With GGA-PBEsol, we obtain for BaHfSn$_{2}$O$_{6}$ (space group P4mm) a cell volume per atom of 13.9 Å³/atom. With GGA-PBEsol, we obtain for Li$_{2}$In$_{2}$SiS$_{6}$ (space group Cc) a cell volume per atom of 21.6 Å³/atom. Measurements on Li2In2SiS6 (Cc) find a volume of 21.87 Å³/atom (296 K, diffraction). With GGA-PBEsol, we obtain for Hf$_{3}$ScP$_{2}$ (space group P$\bar{4}$m2) a cell volume per atom of 17.1 Å³/atom. With r2SCAN+D3(BJ), we obtain for CH4N2Se (space group P-421m) (+3% biaxial strain in the (001) plane) a cell volume per atom of 14.5 Å³/atom. With MACE-MPA-0 (machine-learned potential), we obtain for D1a WNi$_{4}$ a cell volume per atom of 11.8 Å³/atom. Experiment gives WNi4 (I4/m) a volume of 11.67 Å³/atom (diffraction). With GGA-PBEsol, we obtain for La$_{3}$Au$_{3}$Bi$_{4}$ (space group I$\bar{4}$3d) a cell volume per atom of 27.0 Å³/atom. Calculations on TaMoW6 (space group Cmmm) with HSE yield a cell volume per atom of 16.0 Å³/atom. With r²SCAN, we obtain for ordered Hf$_{0.5}$Zr$_{0.5}$Ta$_{2}$MoC$_{3}$ (space group Pm) (+1.5% biaxial strain in the (010) plane) a cell volume per atom of 12.7 Å³/atom. Calculations on Ga$_{4}$Al$_{4}$N$_{5}$As$_{3}$ (space group P3m1) with r²SCAN yield a cell volume per atom of 14.9 Å³/atom. With SCAN+rVV10, we obtain for NbV5C3 (space group P31m) a cell volume per atom of 11.2 Å³/atom. With TM, we obtain for HfNi$_{4}$Au (space group F$\bar{4}$3m) a cell volume per atom of 12.7 Å³/atom. With r²SCAN, we obtain for Pt$_{2}$Rh$_{3}$Al$_{5}$ (space group P4/mmm) a cell volume per atom of 13.7 Å³/atom. Calculations on ICl$_{3}$ (space group P$\bar{1}$) with rev-vdW-DF2 yield a cell volume per atom of 29.8 Å³/atom. Experimentally, ICl3 (P-1) has a volume of 30.47 Å³/atom (diffraction). Calculations on CoCu$_{2}$Al$_{4}$ (space group Cmmm) with MS0 yield a cell volume per atom of 13.4 Å³/atom. With GGA-PBEsol, we obtain for SrIn$_{2}$O$_{4}$ (space group Ama2) a cell volume per atom of 17.3 Å³/atom. As measured, SrIn2O4 (Pnma) has a volume of 13.10 Å³/atom (diffraction). With SevenNet-0 (machine-learned potential), we obtain for MnCo$_{3}$Pt$_{2}$Ni$_{2}$ (space group P$\bar{4}$m2) (at 4 GPa) a cell volume per atom of 12.0 Å³/atom. Calculations on MgTaRu$_{2}$ (space group Fm$\bar{3}$m) with r²SCAN yield a cell volume per atom of 15.1 Å³/atom. Calculations on Cr$_{2}$FeGa (space group F$\bar{4}$3m) with GGA-PBEsol (remark: doubtful) yield a cell volume per atom of 11.5 Å³/atom. Calculations on SnHf$_{2}$S$_{2}$Se$_{4}$ (space group P3m1) with rev-vdW-DF2 yield a cell volume per atom of 24.3 Å³/atom. With MACE-MPA-0 (machine-learned potential), we obtain for LiAgAl$_{2}$Se$_{4}$ (space group I$\bar{4}$) a cell volume per atom of 24.6 Å³/atom. Calculations on ZrTa$_{2}$Fe$_{3}$ (space group P4/mmm) (spins ferromagnetic) with r²SCAN yield a cell volume per atom of 15.0 Å³/atom. Calculations on C$_{6}$H$_{10}$Cl$_{4}$N$_{4}$Sn (space group P$\bar{1}$) with r2SCAN+D3(BJ) yield a cell volume per atom of 13.5 Å³/atom. With PET-OMat-S (machine-learned potential), we obtain for Sn$_{7}$S$_{2}$Se$_{2}$Te$_{3}$ (space group R$\bar{3}$m) (-1.2% biaxial strain in the (0001) plane) a cell volume per atom of 28.7 Å³/atom. Calculations on Sb$_{5}$Se$_{4}$ (space group I4/m) with PET-OMAD-S (machine-learned potential) yield a cell volume per atom of 26.0 Å³/atom. Calculations on Ba$_{2}$IrO$_{4}$ (space group P4/mmm) with SevenNet-0 (machine-learned potential) yield a cell volume per atom of 20.1 Å³/atom. Calculations on CuAl$_{8}$ (space group I4/mmm) with BEEF-vdW yield a cell volume per atom of 15.8 Å³/atom. Calculations on ordered In$_{0.75}$Al$_{0.25}$As (space group Cmmm) with SCAN+rVV10 yield a cell volume per atom of 21.6 Å³/atom. With SCAN+rVV10, we obtain for CaInF$_{6}$ (space group Fm$\bar{3}$m) a cell volume per atom of 19.9 Å³/atom. Calculations on SbCuTe$_{2}$ (space group P2$_{1}$/m) with r²SCAN yield a cell volume per atom of 30.2 Å³/atom. With r²SCAN, we obtain for SrPdO3 (space group P63/mmc) a cell volume per atom of 13.5 Å³/atom. Calculations on Rb$_{2}$TaBr$_{6}$ (space group Fm$\bar{3}$m) with HSE yield a cell volume per atom of 34.4 Å³/atom. With HSE, we obtain for W$_{2}$B (space group I4/mcm) (-0.75% uniaxial strain along [001]) a cell volume per atom of 12.2 Å³/atom. When unstrained W2B (I4/mcm) is measured, the volume is 12.26 Å³/atom (diffraction).